DFT (PBE) predicts that Ta₃Ga₂ (P4/mbm) has a calculated Eg of 0.00 eV.
PET-MAD-S 1.6 (machine-learned potential) predicts that Li₂Au₅ (C2/m) has an average volume per atom of 16.5 Å³/atom.
As measured, Sb2SeTe2 (R-3m) has a volume of 30.32 Å³/atom (302 K, diffraction). PET-MAD-S 1.6+D3(BJ) (machine-learned potential) predicts that Sb₂SeTe₂ (R3m) has an average volume per atom of 30.7 Å³/atom.
DFT (PBEsol) predicts that an orthorhombic BaCl₂(001) slab (18.7 Å thin film) has an electron affinity χ of 1.56 eV.
DFT (PBEsol) predicts that Na on the Mg site (NaMg) in MgInAlO₄ (R3m) (substituted fraction x = 1/4) has a calculated maximum gap around the Fermi energy of 2.487 eV and a calculated E_gap (HOMO-LUMO) of 0.000 eV.
HSE06+D3(BJ) gives GdInN2 (R-3m) a magnetic moment of 1.75 μB per atom.
HSEsol predicts that Cl on the Se site (ClSe) in a sheet of MoSSe (14.3% Cl doping) (remark: doubtful: the cells may be in different spin or electronic states, so their differences needn't come from the stated change) has a calculated maximum gap around the Fermi energy of 1.688 eV.
AM05 predicts that Au on the Cd site (AuCd) (site 3 of 4) in Cd₆SSe₅ (R3) (substituted fraction x = 1/12) (remark: doubtful: it includes the strain energy of another functional's geometry) has a substitution energy E_sub of 2.07 eV.